First-principles data

compound & symmetry & system & functional & remark & calculated band gap E$_{g}$ [eV] & expt. \\
\hline
NaCl-type AgCl & - & - & GW (G₀W₀@PBE) & - & 2.30 & band gap = 3.25 eV \\
MoTaAs$_{3}$ & #12 & +1% uniaxial strain along [100], other dimensions held & PW91 & - & 0.00 & - \\
TiSiN2O & Cc & - & PBE & - & 2.57 & - \\
WReS$_{4}$ & #187 & - & r²SCAN+rVV10 & - & 0.00 & - \\
RuCoNiSi$_{6}$ & #156 & +1.8% shear strain between [1-100] and [11-20] & revPBE & - & 0.00 & - \\
In$_{3}$GaSb$_{2}$As$_{2}$ & #156 & - & PBE+D3(BJ) & - & 0.00 & - \\
Fe$_{7}$Ni & #12 & +2% biaxial strain in the (001) plane, other dimensions held & PBE & - & 0.00 & - \\
InAlP2 & P3m1 & on the lattice of GaAlP2 & GW (G₀W₀@PBEsol) & - & 2.05 & Al0.5In0.5P (alloy, F-43m): smallest direct gap = 2.69 eV (film, 5 K) \\
LiCdIn2 & F-43m & on the lattice of LiMgIn2 & PBEsol & - & 0.00 & - \\
tetradymite-type Sb$_{2}$SeTe$_{2}$ & - & +3% uniaxial strain along [11-20], other dimensions held & LDA (VWN) & - & 0.00 & unstrained Sb2SeTe2 (R-3m): band gap = 0.34 eV (296 K, optical transmission) \\
Sc$_{7}$AlN$_{8}$ & #12 & - & r²SCAN0 & - & 2.05 & - \\
cubic BaF$_{2}$ & - & - & GW (G₀W₀@PBEsol) & - & 9.72 & band gap = 10.5 eV \\
rock-salt TiN & Fm-3m & +2% uniaxial strain along [001], other dimensions held & PBEsol & - & 0.00 & unstrained TiN (rock-salt (B1), Fm-3m): band gap = 0 eV (a metal, no gap) \\
fluorite CaF$_{2}$ & - & +0.5% biaxial strain in the (111) plane & GW (G₀W₀@PBE) & - & 10.89 & unstrained CaF2 (Fm-3m): band gap = 12.0 eV (approximate value) \\
Ga$_{5}$P$_{2}$AsSb$_{2}$ & #8 & -3% uniaxial strain along [001] & PBEsol & - & 0.29 & - \\
In$_{3}$AlN$_{4}$ & #160 & on the lattice of In3GaN4 & RPBE & - & 0.00 & - \\
cubic PbTiO3 & Pm-3m & - & HSE06 & - & 2.51 & - \\
Ga4SeS3 & P3m1 & -1.6% biaxial strain in the (0001) plane & PBE0@PBE & - & 2.91 & - \\
GeSiO4 & Fmmm & at 8 GPa & LDA & - & 4.53 & - \\
ZnO & #166 & on the lattice of NiO & PBE & doubtful & 1.17 & unstrained ZnO (wurtzite, P63mc): band gap = 3.37 eV \\
GeBiSbTe4 & C2/m & +0.5% equibiaxial strain in (010) & LDA & - & 0.00 & unstrained GeBiSbTe4 (trigonal, R-3m): band gap = 0.2 eV \\
Cd2YNbO6 & Fm-3m & - & r²SCAN0 & - & 1.62 & - \\
Mn2TeO6 & P42/mnm & -3% uniaxial strain along [110] & PBEsol & - & 0.00 & - \\
B1 AlN & - & +1% uniaxial strain along [111] & PBEsol+D3 & - & 4.40 & unstrained AlN (P63mc): band gap = 6.1 eV (direct) \\
AgIn5S8 & F-43m & -1% biaxial strain in the (001) plane & PW91 & - & 0.00 & unstrained AgIn5S8 (Fd-3m): band gap = 1.8 eV (Pt-loaded photocatalyst) \\
Al$_{2}$NP & #115 & on the lattice of Ga2NP & HSE06 & - & 1.91 & - \\
Bi2Sb2As3Br3 & Cm & -1.2% uniaxial strain along [010] & PBE+D3(BJ) & - & 0.00 & - \\
Mn$_{2}$CuZn & #123 & on the lattice of Mn2AuZn & PBEsol & - & 0.00 & - \\
Ca$_{3}$LaTaAl$_{3}$O$_{12}$ & #38 & on the lattice of Sr3LaTaAl3O12 & PBEsol & - & 0.00 & - \\
β′-NbRu & - & -1.2% uniaxial strain along [110] & PBEsol & - & 0.00 & - \\
cesium hexachloroplatinate & Fm-3m & -1.5% uniaxial strain parallel to [001] & HSEsol & - & 3.40 & unstrained Cs2PtCl6 (Fm-3m): optical gap = 2.16 eV (powder) \\
K$_{2}$Se & #225 & on the lattice of K2S & PBE0@PBE & - & 4.19 & - \\